Computed values

## M-type YTaO4
PBE0 results
mean atomic volume: 12 Å³/atom
lab value: YTaO4 (P2/c): volume = 12.21 Å³/atom (diffraction)

## BaMg2O3 (Immm), at 2 GPa
r2SCAN meta-GGA results
mean atomic volume: 13 Å³/atom

## ordered Zr1.5Ti0.5N2O (Amm2, #38)
r²SCAN+D3(BJ)-ATM results
mean atomic volume: 17 Å³/atom

## MgCN2 (R-3m, #166), (0001) in-plane biaxial strain of -2%
DFT-LDA results
mean atomic volume: 10 Å³/atom

## LaYO3 (P2_1/m, #11)
r²SCAN+rVV10 results
mean atomic volume: 19 Å³/atom

## Pd2AgSn2 (P-3m1)
HSE06 hybrid DFT results
mean atomic volume: 20 Å³/atom

## GaAl5P5As (Cm, #8), at 1 GPa
r2SCAN meta-GGA results
mean atomic volume: 21 Å³/atom

## MgCd3Se4 (R3m)
GGA-PBEsol results
mean atomic volume: 28 Å³/atom